DFT results

GdScO3 (space group Pnma) was studied in rev-vdW-DF2, where its spin moment of gadolinium equals 6.79 μB. GdAg<sub>2</sub> (space group I4/mmm, No. 139) was studied in HSEsol, where its spin moment of gadolinium equals 7.12 μB. Gd4GaSbS9 (space group Aea2) was studied in optB88-vdW, where its spin moment of gadolinium equals 6.88 μB. Within vdW-DF2, C15 GdFe2 (space group Fd-3m) is found to have a spin moment of gadolinium of 7.33 μB and a spin moment of iron of 2.18 μB. CsGdCdSe<sub>3</sub> (space group Cmcm, No. 63) was studied in optB88-vdW, where its spin moment of gadolinium equals 6.88 μB. In experiments on Gd (P63/mmc), the ordered moment is 6.44 μB (single crystal, for Gd, local 4f moment by spin density integration, below saturation at unstated measurement temperature, excludes conduction electron polarization, polarized neutron diffraction). hcp Gd was studied in r2SCANh, where its spin moment of gadolinium equals 7.61 μB. GdFe3(BO3)4 (space group R32) was studied in HSEsol, where its spin moment of gadolinium equals 6.90 μB and its spin moment of iron equals 4.04 μB. half-Heusler GdPdBi was studied in PBEsol, where its spin moment of gadolinium equals 6.95 μB. GdScS<sub>3</sub> (space group Pnma, No. 62) was studied in r2SCAN+rVV10, where its spin moment of gadolinium equals 6.97 μB. Within revPBE, cubic Laves phase GdRh<sub>2</sub> is found to have a spin moment of gadolinium of 7.00 μB. Within r2SCAN+rVV10, GdPd<sub>3</sub> (space group Pm-3m, No. 221) is found to have a spin moment of gadolinium of 7.01 μB. Experimentally, GdNi (Cmcm) has an ordered moment of 0.12 μB (for Ni, roughly, spin and orbital parts together, opposite to the Gd moments, at 25 K, by x-ray magnetic circular dichroism, on a polycrystal). GdNi (space group Cmcm, No. 63) was studied in r2SCAN0, where its spin moment of gadolinium equals 7.21 μB and its spin moment of nickel equals 0.51 μB. Experiment gives GdN (Fm-3m) an ordered moment of 7 μB (film, 79.4 nm, for Gd, SQUID saturation magnetisation). Within B3LYP, B1 GdN is found to have a spin moment of gadolinium of 6.93 μB. Within rev-vdW-DF2, GdSi (space group Pnma) is found to have a spin moment of gadolinium of 7.03 μB. Within PBEsol, Gd<sub>5</sub>Si<sub>3</sub> (space group P6<sub>3</sub>/mcm, No. 193) is found to have a spin moment of gadolinium of 7.12 μB. Gd(NO<sub>3</sub>)(OH)<sub>2</sub> (space group P2<sub>1</sub>, No. 4) was studied in PBE+D3, where its spin moment of gadolinium equals 6.83 μB.